Simulation summary

[HISS] V7Ge (space group Pm-3, cubic) (remark: without LO-TO splitting): ω_max(Γ) = 344 cm-1
[LDA] GaAgSc (space group P-6m2, hexagonal) (remark: without LO-TO splitting): ω_max(Γ) = 224 cm-1
[r²SCAN+D3(BJ)] Al2Ge (space group P-3m1) (remark: without LO-TO splitting): ω_max(Γ) = 243 cm-1
[PBEsol] LiHgBiF6 (space group P3), -0.5% uniaxial strain along [0001] (remark: without LO-TO splitting): ω_max(Γ) = 405 cm-1
[r2SCAN] KNbO3 (potassium niobium oxide) (space group P4mm, tetragonal) (remark: without LO-TO splitting): ω_max(Γ) = 618 cm-1 [measured: KNbO3 (orthorhombic perovskite, Amm2): highest zone-centre phonon 600 cm⁻¹ (ceramic, 300 K, Raman)]
[PET-OMat-S (machine-learned potential)] ordered Ga0.25Al0.75As0.5Sb0.5 (space group P3m1, trigonal), sheared by +2.25% between the [0001] and [11-20] axes (remark: without LO-TO splitting): ω_max(Γ) = 353 cm-1
[PBEsol] Co4MoTi5 (space group P4/mmm, tetragonal), under biaxial strain of -0.75% in the (110) plane (remark: without LO-TO splitting): ω_max(Γ) = 345 cm-1
[PBEsol] GaLi2BS4 (space group I-4, tetragonal) (remark: without LO-TO splitting): ω_max(Γ) = 642 cm-1